{"compound": "H-phase AlNTi₂", "method": "revPBE+D3", "bulk modulus B0 [GPa]": 175, "experimental value": "bulk modulus = 169 GPa (powder, synchrotron X-ray diffraction in a diamond anvil cell to about 50 GPa)"}
{"compound": "hexagonal Mo₃O₈Zn₂", "space_group": "P6₃mc", "method": "r2SCAN+rVV10", "ΔEf [eV atom⁻¹]": -2.04}
{"compound": "orthorhombic Cl₂Cr", "space_group": "Pnnm", "method": "r2SCAN+D4", "ΔEf [eV atom⁻¹]": -1.46, "experimental value": "formation enthalpy = -395 kJ/mol (standard enthalpy)"}
{"compound": "CoF2", "space_group": "P42/mnm", "method": "r²SCAN", "ΔEf [eV atom⁻¹]": -2.25, "experimental value": "formation enthalpy = -671.5 kJ/mol, or -2.32 eV/atom (tetragonal, 298 K)"}